Task: estimate the the study of adsorption in HSE06+D4 (starting from r²SCAN's structures) result for a (11-22)-oriented surface of NSi$_{3}$Zr$_{5}$ (space group P6$_{3}$/mcm).
Answer: CO adsorption energy (HSE06+D4) -3.02 eV

Task: estimate the DFT (r2SCAN) result for AlDyO$_{3}$ perovskite.
Answer: cell volume per atom 10 Å3/atom

Task: estimate the r²SCAN+rVV10 result for CsCl-type TlI (space group Pm-3m).
Answer: cell volume per atom 37 Å3/atom
As measured, it has a volume of 36.99 Å³/atom (diffraction).

Task: estimate the HSEsol result for MgHg2CdS4 (space group I-42m).
Answer: calculated direct gap E$_{g}$^dir 1.64 eV, calculated electronic band gap E$_{g}$ with SOC included 1.63 eV, density 5.71 g/cm^3 and formation energy ΔE$_{cp}$ relative to the most competing phases 19 meV/atom

Task: estimate the DFT (r2SCAN) result for K3I2Br (space group P-3m1).
Answer: K$_{0}$ 13 GPa

Q: What does r²SCAN+rVV10 give for a neutral Se-site vacancy in CsSbSe$_{2}$ (space group P-1) (at the Se-rich extreme)?
A: The formation enthalpy is 1.4 eV.

Q: What does DFT (r2SCAN) give for La$_{4}$O$_{18}$Si$_{5}$W (space group P1)?
A: The magnetic moment is 0.0 μB per atom.

Q: What does DFT (r2SCAN) give for U2O2Te (space group I4/mmm)?
A: The elongation of the Wulff shape is 1, the degree of flatness of the equilibrium particle shape is 1.28, the area-weighted mean surface energy from the Wulff construction is 0.729 J m-2, the 5 nm particle formation energy is -2.570 eV atom⁻¹ and the ECS sphericity is 0.93.